HSE06 run on EuMnO3 (Pnma) finished: calculated least direct gap = 2.18 eV
revPBE run on monoclinic barium pentatitanate (P2_1/c) finished: calculated least direct gap = 2.77 eV
PBE0 run on pyrite-type PtSb2 (Pa-3) finished: calculated least direct gap = 0.85 eV [observed: smallest direct gap 0.4 eV]
r2SCAN0 run on monoclinic lithium azide (C2/m) finished: calculated least direct gap = 6.70 eV
HSE06+D3 run on orthorhombic tetrapotassium hexaniobate (Pna2_1) finished: calculated least direct gap = 4.45 eV [observed: band gap 3.3 eV (layered photocatalyst)]
G₀W₀@r2SCAN run on defect chalcopyrite zinc indium telluride, on the r2SCAN+rVV10 structure finished: calculated least direct gap = 1.96 eV [observed: smallest direct gap 1.87 eV (reflectivity)]
HSE06+D3 run on antifluorite potassium oxide finished: calculated least direct gap = 4.01 eV
G₀W₀@r2SCAN run on tetragonal CsAuCl3 perovskite, on the r2SCAN+rVV10 structure finished: calculated least direct gap = 1.18 eV
B3LYP run on orthorhombic Ag2Nb(S2)(P2S6) (Pnma) finished: calculated least direct gap = 3.15 eV
B3LYP run on KSb5S8 (Pc) (remark: it relaxed far from the starting structure) finished: calculated least direct gap = 2.92 eV [observed: optical gap 1.82 eV (crystalline)]
B3LYP run on double perovskite barium nickel tungstate finished: calculated least direct gap = 4.95 eV [observed: band gap 3.2 eV (powder, UV-visible diffuse reflectance)]
DD-RSH-CAM with spin-orbit coupling run on trigonal cesium antimony chloride (P321), on the r2SCAN+rVV10 structure finished: calculated least direct gap = 3.81 eV [observed: Cs3Sb2Cl9 (orthorhombic beta phase, Pnma): optical gap 2.98 eV (UV-vis diffuse reflectance)]
HSE06+D3 run on sulvanite copper niobium sulfide finished: calculated least direct gap = 3.14 eV
B3LYP run on chalcostibite copper antimony disulfide finished: calculated least direct gap = 1.79 eV [observed: smallest direct gap 1.45 eV (powder, diffuse reflectance)]
optB88-vdW run on trigonal Bi4GeTe7 (P-3m1) finished: calculated least direct gap = 0.47 eV [observed: band gap 0.21 eV (electrical resistivity)]
BEEF-vdW run on tetragonal thorium oxysulfide (P4/nmm) finished: calculated least direct gap = 1.32 eV [observed: band gap 2.22 eV (single crystal, single-crystal optical absorption)]
r2SCAN run on trigonal platinum diselenide (P-3m1) finished: calculated least direct gap = 0.86 eV
DD-r2SCANH with spin-orbit coupling run on layered cesium antimony iodide, on the r2SCAN+rVV10 structure finished: calculated least direct gap = 2.15 eV
HSE06+D3 run on rock salt calcium telluride (Fm-3m) finished: calculated least direct gap = 3.43 eV
r2SCAN0 run on trigonal magnesium bismuthide finished: calculated least direct gap = 1.25 eV
r2SCAN+D3 run on half-Heusler lithium zinc phosphide finished: calculated least direct gap = 2.31 eV
HSE06 run on A-type Pr2O3 (P-3m1), on the r2SCAN structure (remark: 4f levels left out) finished: calculated least direct gap = 5.54 eV
HSE06 with spin-orbit coupling run on wurtzite zinc sulfide, on the r2SCAN structure finished: calculated least direct gap = 3.42 eV [observed: band gap 3.87 eV]
optB86b-vdW run on orthorhombic ytterbium(II) chloride (Pbca) finished: calculated least direct gap = 0.99 eV